Simulation summary

Ca3WO6 [P21/c], -0.8% biaxial strain in the (001) plane | PBE | mean electron effective mass: 1.17 m_e
ordered Cd0.5Hg0.5Br2, 2D sheet, uniaxial strain of +0.8% in the sheet plane, transverse to the shortest primitive vector | PBE | lattice constant a: 4.081 Å | lattice constant b: 7.169 Å | mean distance to the nearest neighbour: 2.835 Å | height between the outermost atoms: 3.159 Å | shortest distance from Br to its first shell of neighbours: 2.821 Å | longest distance from Br to its first shell of neighbours: 2.903 Å
cubic titanium (Ti) [#229] | PBEsol (remark: doubtful: the cell is unstable against strain in DFT) | elastic constant C11: 100.8 GPa | elastic constant C12: 119.5 GPa | elastic constant C44: 39.19 GPa
tetragonal ordered Sn0.5Ge0.25Si0.25 [#115] | r²SCAN (remark: without LO-TO splitting) | highest zone-center phonon frequency: 341 cm-1
rhombohedral Al6 Ga1 P7 [#160] | GFN1-xTB (tight binding) | volume: 21.6 Å³/atom
cubic anhydrous calcium sulfate (CaSO4) [#216] | PBE (remark: without LO-TO splitting) | highest zone-center phonon frequency: 1070 cm-1; vs expt.: CaSO4 (Cmcm): highest zone-centre phonon = 1160 cm⁻¹ (Raman)
rhombohedral indium metal (In) [#166] | LDA (remark: doubtful) | mean Fermi velocity: 11.11 10⁵ m/s
tetragonal ordered Cd0.2Hg0.8Te [#119] | PBE | bulk modulus: 34 GPa
hexagonal cadmium germanium nitride (CdGeN2) [#187] | r²SCAN+rVV10 | density of states within about 0.2 eV of the Fermi level: 0.517 states/eV per atom
tetragonal K2 Mg5 Sn3 [#139] | LDA | formation energy: -0.27 eV/atom
orthorhombic As2 Ga2 In1 P1 [#44] | HSE06@PBE | calculated smallest direct gap: 1.230 eV
Pb2HfTiO6 [Pmm2] | PBE | lattice constant a: 4.054 Å | lattice constant b: 8.012 Å | lattice constant c: 4.288 Å | density: 8.786 g/cm³ | mean distance to the nearest neighbour: 2.054 Å
SnGeAs2 [I-42d] | PBE | density of states within about 0.2 eV of the Fermi level: 0.297 states/eV per atom
monoclinic ordered Ge0.25Si0.75O2 [#5], +2.4% equibiaxial strain in (001), other strain components zero | SCAN | hole mass (harmonic mean over directions): 2.408 m_e
trigonal ordered ZnS0.5Se0.5 [#156], pressurized to 1.5 GPa | PBEsol | lattice constant a: 3.854 Å | lattice constant c: 6.340 Å | density: 4.923 g/cm³ | mean distance to the nearest neighbour: 2.336 Å | shortest distance from Zn to its first shell of neighbours: 2.305 Å | longest distance from Zn to its first shell of neighbours: 2.429 Å
cubic Ca1 O4 Rh2 [#227], strained +3% in shear between [001] and [110] | PET-OMat-S+D3(BJ) (machine-learned potential) | energy relative to the unstrained cell: 1.588 meV/atom | shear stress: 1.492 GPa
zinc-blende GaN [F-43m] | GFN1-xTB (tight binding) | volume: 12.9 Å³/atom; vs expt.: GaN (P63mc): volume = 11.52 Å³/atom (diffraction)
monoclinic ordered WS1.25Se0.75 [#8], -0.5% [001] uniaxial strain | GFN1-xTB (tight binding) (remark: doubtful) | mean electron effective mass: 0.89 m_e
monoclinic N7 W3 Zr4 [#12] | LDA | density of states within about 0.4 eV of the Fermi level: 0.269 states/eV per atom
rhombohedral Au4 Fe1 [#166] | PBE+rVV10L | net magnetic moment: 0.60 μB/atom; vs expt.: Au4 Fe1 (alloy, Fm-3m): saturation moment per atom = 0.52 μB (saturation magnetisation at 5 K)
Fe2CoNi [P-6m2] | PBEsol | density of states within about 0.2 eV of the Fermi level: 1.438 states/eV per atom | mean Fermi velocity: 2.177 10⁵ m/s | spin polarisation near the Fermi level: -6.04 % | largest spin moment on one atom: 2.039 μB
trigonal ordered Sn0.125Si0.875C [#156], strained +4.5% in shear between [0001] and [1-100] | GFN1-xTB (tight binding) | calculated smallest direct gap: 2.591 eV
ThCr2Si2-type BaNi2As2, -2.4% [110] uniaxial strain | PBEsol | lattice constant a: 4.029 Å | lattice constant c: 11.85 Å | density: 6.986 g/cm³ | mean distance to the nearest neighbour: 2.529 Å | shortest distance from Ni to its first shell of neighbours: 2.328 Å | longest distance from Ni to its first shell of neighbours: 2.328 Å; vs expt.: unstrained BaNi2As2 (I4/mmm): a = 4.141, c = 11.642 Å (single crystal, 295 K, single-crystal X-ray diffraction)
MgO [Fm-3m], at 10 GPa | PBEsol | calculated smallest direct gap: 5.203 eV; vs expt.: MgO (Fm-3m) at ambient pressure: band gap = 7.8 eV
Cl4 Mn1 Ni1, 2D sheet | PBEsol | largest spin moment on one atom: 4.405 μB
monoclinic ordered Mg0.5Zn0.5O [#8] | PBEsol | volume: 11.8 Å³/atom
Ru2Ir2Cu3Al7 [P4mm] | PBE | lattice constant a: 3.019 Å | lattice constant c: 20.75 Å | density: 8.482 g/cm³ | mean distance to the nearest neighbour: 2.572 Å | shortest distance from Ir to its first shell of neighbours: 2.566 Å | longest distance from Ir to its first shell of neighbours: 3.026 Å
tetragonal ordered W0.5Mo0.5O3 [#103], -1% (100) biaxial strain | CHGNet 0.3.0 (machine-learned potential) | lowest optical phonon at the zone centre (negative if imaginary): -99.51 cm⁻¹
tetragonal lithium calcium orthosilicate (Li2CaSiO4) [#121], pressurized to 10 GPa | GW (G0W0 from PBE) | calculated band gap: 8.59 eV
tetragonal Cu4 S4 Ti1 [#121] | HSE03 | calculated smallest direct gap: 2.554 eV
CaCu2O2 [I41/amd], -1.6% uniaxial strain along [110] | MACE-MPA-0 (machine-learned potential) | energy relative to the unstrained cell: 0.676 meV/atom | uniaxial stress, positive in tension: -1.003 GPa
rhombohedral C2 Si1 Ti1 [#160] | MACE-MPA-0 (machine-learned potential) | formation energy: -0.07 eV/atom